Compound, Space group, Functional, Atomic volume [Å³ per atom], observed
ferroelectric monopotassium phosphate, -, r2SCAN, 12.1, volume = 11.85 Å³/atom (diffraction)
monoclinic Ca5Fe6O14, Cm, r2SCAN, 13.8, -
ScAl3O6, R3, r2SCAN, 9.2, -
monoclinic CrFe3As3, Cc, r2SCAN+rVV10, 15.3, -
LaNiInRuO6, P4/nmm, r2SCAN+U, 12.0, -
tetragonal CaGa5Si3, P4/nmm, r2SCAN, 21.1, -
monoclinic BaCo4RuO7, Cc, r2SCAN+U, 12.4, -
Sc2WTe5, P1, r2SCAN+rVV10, 28.5, -